At the r2SCAN meta-GGA level, YBiMg2O6 (space group R3, rhombohedral) shows a largest phonon frequency in the Brillouin zone of 652 cm⁻¹, a maximum longitudinal phonon frequency at the Gamma point of 652 cm⁻¹, a ⟨ωph⟩ of 350 cm⁻¹, a TD derived from the average phonon frequency of 671 K, a width of the largest phonon bandgap of 42 cm⁻¹ and a zero-point energy of 65.0 meV per atom.

In the lab, MnB2 (P6/mmm) shows a Debye temperature of 630 K (calorimetric, low temperature, acoustic modes only convention, low-temperature heat capacity). According to r2SCAN meta-GGA, AlB2-type manganese diboride has a largest phonon frequency in the Brillouin zone of 904 cm⁻¹, a ⟨ωph⟩ of 492 cm⁻¹, a TD derived from the average phonon frequency of 945 K, a width of the largest phonon bandgap of 115 cm⁻¹, a zero-point energy of 91.6 meV per atom and a specific heat at constant volume at 298 K of 0.623 J g⁻¹ K⁻¹.

At the r2SCAN meta-GGA level, HoCuS2 (space group Pnma, orthorhombic) shows a largest phonon frequency in the Brillouin zone of 371 cm⁻¹, a maximum longitudinal phonon frequency at the Gamma point of 371 cm⁻¹, a ⟨ωph⟩ of 176 cm⁻¹, a TD derived from the average phonon frequency of 338 K, a width of the largest phonon bandgap of 43 cm⁻¹ and a zero-point energy of 32.8 meV per atom.

According to r2SCAN meta-GGA, La2PtO4 (space group Cmce, orthorhombic) has a largest phonon frequency in the Brillouin zone of 607 cm⁻¹, a ⟨ωph⟩ of 277 cm⁻¹, a TD derived from the average phonon frequency of 531 K, a width of the largest phonon bandgap of 0 cm⁻¹, a zero-point energy of 51.5 meV per atom and a specific heat at constant volume at 298 K of 0.273 J g⁻¹ K⁻¹.

According to r2SCAN meta-GGA, calcium silicosulfate (space group Pnma, orthorhombic) has a largest phonon frequency in the Brillouin zone of 1188 cm⁻¹, a maximum longitudinal phonon frequency at the Gamma point of 1188 cm⁻¹, a ⟨ωph⟩ of 434 cm⁻¹, a TD derived from the average phonon frequency of 833 K, a width of the largest phonon bandgap of 175 cm⁻¹ and a zero-point energy of 80.7 meV per atom.

Experimentally, Ru (A3, P63/mmc) has a Debye temperature of 580 K. At the r2SCAN meta-GGA level, Ru (space group P63/mmc) shows a largest phonon frequency in the Brillouin zone of 251 cm⁻¹, a ⟨ωph⟩ of 174 cm⁻¹, a TD derived from the average phonon frequency of 334 K, a width of the largest phonon bandgap of 0 cm⁻¹, a zero-point energy of 32.4 meV per atom and a specific heat at constant volume at 298 K of 0.232 J g⁻¹ K⁻¹.

At the r2SCAN meta-GGA level, SrBi2O3(TeO3) (space group R3, rhombohedral) shows a largest phonon frequency in the Brillouin zone of 718 cm⁻¹, a maximum longitudinal phonon frequency at the Gamma point of 718 cm⁻¹, a ⟨ωph⟩ of 257 cm⁻¹, a TD derived from the average phonon frequency of 493 K, a width of the largest phonon bandgap of 40 cm⁻¹ and a zero-point energy of 47.8 meV per atom.

At the r2SCAN meta-GGA level, potassium hexafluoroosmate(V) (space group R-3, rhombohedral) shows a largest phonon frequency in the Brillouin zone of 680 cm⁻¹, a ⟨ωph⟩ of 277 cm⁻¹, a TD derived from the average phonon frequency of 531 K, a width of the largest phonon bandgap of 314 cm⁻¹, a zero-point energy of 51.5 meV per atom and a specific heat at constant volume at 298 K of 0.481 J g⁻¹ K⁻¹.

At the r²SCAN+rVV10 level, Ba12FeSi3S20 (space group Pm, monoclinic) shows a largest phonon frequency in the Brillouin zone of 570 cm⁻¹, a maximum longitudinal phonon frequency at the Gamma point of 568 cm⁻¹, a ⟨ωph⟩ of 186 cm⁻¹, a TD derived from the average phonon frequency of 356 K, a width of the largest phonon bandgap of 91 cm⁻¹ and a zero-point energy of 34.5 meV per atom.

According to r²SCAN+U, CaBiCr2O8 (space group F222, orthorhombic) (remark: has imaginary modes; may be too low, without LO-TO splitting) has a largest phonon frequency in the Brillouin zone of 950 cm⁻¹.

According to r²SCAN+rVV10, Sr2CaP2 (space group Cmc21) has a largest phonon frequency in the Brillouin zone of 346 cm⁻¹, a maximum longitudinal phonon frequency at the Gamma point of 346 cm⁻¹, a ⟨ωph⟩ of 164 cm⁻¹, a TD derived from the average phonon frequency of 314 K, a width of the largest phonon bandgap of 12 cm⁻¹ and a zero-point energy of 30.4 meV per atom.

As measured, BaRh2 (Fd-3m) has a Debye temperature of 178 K (calorimetric, T³ term of the low-temperature heat capacity). At the r2SCAN meta-GGA level, BaRh2 (space group Fd-3m, cubic) shows a largest phonon frequency in the Brillouin zone of 181 cm⁻¹, a ⟨ωph⟩ of 99 cm⁻¹, a TD derived from the average phonon frequency of 189 K, a width of the largest phonon bandgap of 0 cm⁻¹, a zero-point energy of 18.3 meV per atom and a specific heat at constant volume at 298 K of 0.214 J g⁻¹ K⁻¹.